MACE-MPA-0 (machine-learned potential) predicts that Sn₈NiSb [C222] has a volume of 26.2 Å³/atom. DFT-r2SCAN predicts that WTiNb₂O₈ [Cm] (at 9 GPa) (remark: doubtful: the cells may differ in a second way, such as a distortion that only some of them made, so their differences needn't come from the stated change) has a volume of 12.1 Å³/atom. DFT-PBE predicts that PbCd2SSe2 [P-3m1] (+2.4% biaxial strain in the (0001) plane) has a strain normal to the (0001) plane of -2.271 %. DFT-PBEsol gives Sn₆Mn₆Mg [P6/mmm] (-0.5% biaxial strain in the (0001) plane) a strain normal to the (0001) plane of 0.256 %. RPBE predicts that NaZnAs [P4/nmm] has a calculated band gap of 0.61 eV. EAM (force field) predicts that Pd₃Co₅Fe₂ [P3m1] has a shear modulus (Hill average) of 54.29 GPa, a Young's modulus (Hill average) of 147.2 GPa, an elastic constant C11 of 242.8 GPa, an elastic constant C12 of 152.5 GPa, an elastic constant C13 of 112.7 GPa and an elastic constant C33 of 284.9 GPa. PBE+U predicts that Al₂Ga₂NiGd [Cmcm] has a net magnetic moment of 0.00 μB/atom. PET-OMat-S (machine-learned potential) gives HgBaF₄ [R3̄m] (at 4 GPa) a volume of 16.9 Å³/atom. PET-OMat-S (machine-learned potential) predicts that chalcopyrite silver gallium disulfide has a shear modulus (Hill average) of 20.22 GPa, a Young's modulus (Hill average) of 54.56 GPa, an elastic constant C11 of 80.31 GPa, an elastic constant C12 of 53.33 GPa, an elastic constant C13 of 51.35 GPa and an elastic constant C33 of 71.86 GPa. Experimentally, it has a shear modulus of 19 GPa, a Young's modulus of 52 GPa, a C11 of 87.9 GPa (chalcopyrite, Brillouin scattering), a C12 of 58.4 GPa (tetragonal, single crystal, 298 K), a C13 of 59.2 GPa (chalcopyrite, Brillouin scattering) and a C33 of 75.8 GPa (tetragonal, single crystal, 298 K). DFT-PBEsol predicts that RuNbN₂ [P6̄] has a density of states within about 0.4 eV of the Fermi level of 0.629 states/eV per atom. DFT-PBEsol gives Zn₂MgO₃ [Imm2] (+1.6% biaxial strain in the (001) plane) a volume of 11.9 Å³/atom. DFT-r2SCAN predicts that CdPt₂Sr₂ [Immm] has a longest distance from Pt to its first shell of neighbours of 2.804 Å. DFT-PBEsol predicts that tungsten triselenide (WSe₃) [P6/mmm] has a density of states within about 0.4 eV of the Fermi level of 0.749 states/eV per atom. DFT-PBEsol predicts that NaFeSn2O6 [C2/c] (remark: not the ground state; doubtful) has a hole mass (harmonic mean over directions) of 1.777 m_e. optB88-vdW gives antimony(V) fluoride (SbF₅) [P6₃/mmc] a mean electron effective mass of 0.73 m_e. SevenNet-0 (machine-learned potential) predicts that PbNiPd [P4/nmm] has a lowest optical phonon at the zone centre (negative if imaginary) of 46.45 cm⁻¹. DFT-PBEsol predicts that LaYTi2Se6 [Fm-3m] has a volume of 23.1 Å³/atom. DFT (LDA) predicts that Mg3SnO4 [Cm] has a formation energy of -2.61 eV/atom. DFT-PBE predicts that cuprite (red copper oxide) (at 4 GPa) has a calculated smallest direct gap of 0.607 eV. When Cu2O (cuprite, Pn-3m) at ambient pressure is measured, the band gap is 2.17 eV. DFT-PBE predicts that a two-dimensional (2D) nanosheet of carbon (C) has a work function of 4.25 eV. DFT-PBEsol predicts that fluorite cadmium difluoride [Fm3̄m] (-3.6% biaxial strain in the (001) plane, other dimensions held) has a lowest optical phonon at the zone centre (negative if imaginary) of 259.9 cm⁻¹, a mean electronic relative permittivity of 2.906, a long-wavelength refractive index (mean over directions) of 1.705 and a birefringence (extraordinary less ordinary index) of 0.015. As measured, unstrained CdF2 (Fm-3m) has an electronic permittivity of 2.4. As measured, unstrained CdF2 (fluorite, Fm-3m) has a refractive index of 1.576 (single crystal, at 589 nm). DFT-PBEsol predicts that Sr2TiZrO6 [Fm-3m] has a volume of 12.9 Å³/atom. PET-OMat-S (machine-learned potential) predicts that Co₃PtGe₂Si₂ [Pm] (-1% uniaxial strain along [001]) has a volume of 13.4 Å³/atom. DFT-PBE gives NbTaV₂O₈ [Imm2] a density of states within about 0.4 eV of the Fermi level of 0.375 states/eV per atom, a spin polarisation near the Fermi level of 93.33 % and a largest spin moment on one atom of 1.741 μB. SevenNet-l3i5 (machine-learned potential) predicts that VLaO₂S [P4/mmm] has a lowest optical phonon at the zone centre (negative if imaginary) of -163.1 cm⁻¹. DFT-PBE gives TiZrS₄ [P2₁/m] a volume of 19.2 Å³/atom. DFT (LDA) predicts that Sn₂CGe [Pmm2] (remark: without LO-TO splitting) has a highest zone-center phonon frequency of 611 cm-1. DFT-r2SCAN predicts that Zr₃La₄O₁₂ [R3̄] (+1.6% biaxial strain in the (10-10) plane) has a calculated smallest direct gap of 4.543 eV. BLYP gives PtIrW₆ [P4/mmm] a formation energy of 0.02 eV/atom. PBE+D3(BJ) gives AlAuSe₂ [Pmn2₁] (+1.2% uniaxial strain along [100]) a longest distance from Se to its first shell of neighbours of 2.609 Å and a mean transverse strain of -0.623 %. vdW-DF-cx predicts that NiPdCo₂Ge₄ [Pm] has a formation energy of -0.28 eV/atom. DFT-PBEsol gives ScInO3 [R3c] a lattice constant a of 5.400 Å, a lattice constant c of 14.41 Å, a density of 5.689 g/cm³, a mean distance to the nearest neighbour of 2.072 Å, a shortest distance from Sc to its first shell of neighbours of 2.059 Å and a longest distance from Sc to its first shell of neighbours of 2.187 Å.